First-principles data

## HNiOCl (#186), (11-20)-oriented surface, thickness t = 8.3 Å
r2SCAN+rVV10 results
VBM depth below vacuum: 6.7 eV

## ZrIrCoZn (#216), (110)-oriented surface, thickness t = 10.8 Å
MS-PBEl results
E_vac − E_F: 4.2 eV

## AgNCO (#148), neutral O vacancy, vs. pure elements, 24 atoms/cell
HSE06 results
formation enthalpy: 0.1 eV

## Y5PdIn4 (#123), (101)-oriented surface, thickness t = 10.3 Å
PET-OMAD-S (machine-learned potential) results
surface energy γ: 1.1 J/m^2

## Cs2PdAuO4 (#38), (010)-oriented surface, thickness t = 10.4 Å
PBEsol results
surface energy γ: 0.2 J/m^2

## V3Te2 (#139), Te-site S, 1-in-10 replacement
vdW-DF-cx results
DOS near E_F (about ±0.4 eV): 0.750 states/eV per atom

## Ga4Al4AsSb7 (P1), neutral Ga-on-Al antisite (site 4 of 4), 32-atom cell
HSE06 results
calculated maximum gap around the Fermi energy: 0.961 eV
calculated energy of the lowest unoccupied state relative to the highest occupied state: 0.961 eV

## Sc2TaNbGe2 (P-4m2)
r2SCAN results
unit cell dimension a: 3.922 Å
c-axis lattice parameter: 7.393 Å
density ρ: 7.431 g/cm³
mean nearest-neighbour (NN) spacing: 2.797 Å
shortest interatomic distance: 2.774 Å

## VRh3 (#194)
LDA results
calculated E_g: 0.0 eV

## Ca3IrAl3Si2 (#189)
rMS-RPBEl results
remark: doubtful
DOS near E_F (about ±0.2 eV): 0.667 states/eV per atom

## SrRh2Ga2 (P4/nmm)
MACE-MPA-0 (machine-learned potential) results
bulk modulus: 82 GPa

## PdAu5In2 (Pbam), Zn substituting for In, 25% Zn
SCAN+rVV10 results
DOS near E_F (about ±0.4 eV): 0.338 states/eV per atom

## ε-InSe, ultrathin sheet, number of layers: 2
r2SCAN+D3(BJ) results
electron affinity (EA): 4.4 eV
observed: InSe (layered, R3m): electron affinity = 4.45 eV (few layers)

## CaPdF4 (#140)
r2SCAN0 results
calculated energy of the lowest unoccupied state relative to the highest occupied state: 4.558 eV

## AuBi2As (#160)
LDA results
DOS near E_F (about ±0.4 eV): 0.435 states/eV per atom

## Ir3Co4 (#160), (11-20)-oriented surface, thickness t = 6.6 Å
r2SCAN results
DOS near E_F (about ±0.2 eV): 0.926 states/eV per atom
spin polarisation near the Fermi level: -39.17 %
maximum spin magnetic moment on a single atom: 2.186 Bohr magnetons